DFT results

vdW-DF-cx gives Ga3B3N4P2 (P3m1) (on the lattice of Al3B3N4P2) a calculated bandgap of 0.00 eV.
DFT (PBEsol) predicts that YRh2Si2 (I4/mmm) has a volume per atom of 16.0 A^3/atom.
rev-vdW-DF2 predicts that Ge2BiSbTe5 (R3m) has a ΔH_f of -0.12 eV atom⁻¹.
r2SCAN+rVV10 predicts that BaCaZr2O6 (Cmmm) has a ΔH_f of -3.58 eV atom⁻¹.
DFT (PBE) gives ordered PbS0.2Te0.8 (I4/mmm) (at 1.5 GPa) a volume per atom of 32.7 A^3/atom.
As measured, Pt (Fm-3m) has a bulk modulus of 277 GPa (equation of state from compression to 100 GPa). DFT-LDA predicts that fcc platinum has a bulk modulus K of 303 GPa.
DFT (PBE) predicts that Fe2TlP (Pnma) has a net magnetization of 1.01 μB/atom.
DFT-LDA predicts that a 2D slab of BiSb3Se6 has an E_vac − E_CBM of 5.04 eV.
PET-OMat-S (machine-learned potential) predicts that Ta2Nb2C3 (I4/mmm) has a bulk modulus K of 266 GPa.
DFT (r2SCAN) predicts that InGa5N6 (Cm) has a calculated minimum direct energy gap of 1.765 eV.
PET-OMat-S (machine-learned potential) predicts that WHfSi2O8 (Imm2) (+2% biaxial strain in the (001) plane) has a volume per atom of 10.6 A^3/atom.
DFT (r2SCAN) gives RbLi2Sb (Fm-3m) a lowest optical phonon frequency at Γ (imaginary shown as negative) of 90.90 1/cm.
SCAN predicts that PtGeSeTe (P4/mmm) has a near-Fermi-level density of states (DOS, window half-width ≈ 0.2 eV) of 0.358 states/eV per atom and a mean Fermi velocity ⟨v_F⟩ of 10.64 10⁵ m/s.
PET-OMat-S (machine-learned potential) predicts that ZrTaTi2Si4 (Pmm2) has a ΔH_f of -0.45 eV atom⁻¹.
DFT (PBEsol) predicts that ordered In0.6Al0.4P (I-4m2) (-2% biaxial strain in the (001) plane) has a CBM effective mass of 0.16 m_e.
Experiment gives CdTe (F-43m) a = 6.48 Å (zincblende, 300 K) and a density of 5.86 g/cm³ (cubic). DFT (PBEsol) gives zinc-blende cadmium telluride (F-43m) an a-axis lattice constant of 6.470 Å, a calculated density of 5.886 g/cm³, a ⟨d_NN⟩ of 2.802 Å, a shortest Te nearest-neighbour distance of 2.802 Å and a maximum first-shell Te–neighbour separation r_max of 2.802 Å.